When Ac2YTl3Te6 (C2/m, no. 12) (+2% biaxial (010) strain at constant perpendicular cell length) is calculated with hybrid DFT (HSE06), the calculated band gap E_g is 1.79 eV.

We ran hybrid DFT (HSE06) on K2Na2Mg3ZnP4 (Fmm2) and found that its calculated band gap E_g is 1.98 eV.

When Li2O (Pnma) (-1% uniaxial strain along [010]) is calculated with DFT (PBEsol), the calculated band gap E_g is 5.75 eV. Measurements on unstrained Li2O (Fm-3m) find a band gap of 8.0 eV.

When TlSiS3 (P-31m, no. 162) ((0001)-plane biaxial strain: +1.5%) is calculated with rVV10, the calculated band gap E_g is 0.00 eV.

We ran hybrid DFT (HSE06) on Ta2Nb2Pt (Cm, no. 8) and found that its calculated band gap E_g is 0.00 eV.

When lithium scandium oxide (I4_1/amd, no. 141) is calculated with hybrid DFT (HSE06), the calculated band gap E_g is 5.74 eV.

When Li4CuAsBrCl (Imm2, no. 44) is calculated with hybrid DFT (HSE06), the calculated band gap E_g is 1.94 eV.

We ran SCAN+rVV10 on MgZnO2 (P-3m1, no. 164) (pressure: 5 GPa) and found that its calculated band gap E_g is 2.70 eV. Experiment gives Mg0.5Zn0.5O (alloy) a band gap of 4.5 eV (film).

We ran MS2 on KNaHgTe2 (I-4m2, no. 119) and found that its calculated band gap E_g is 0.49 eV.

We ran vdW-DF-cx on Al4P2AsSb (Amm2, no. 38) ((001)-plane biaxial strain: -1.5%) and found that its calculated band gap E_g is 0.23 eV.

When YAgSe2 (C2/m, no. 12) is calculated with DFT (LDA) (remark: doubtful: the result may owe much to the strain of another method's geometry), the calculated band gap E_g is 1.56 eV.

We ran HISS on Hf6PtAl2 (P-62m) and found that its calculated band gap E_g is 0.00 eV.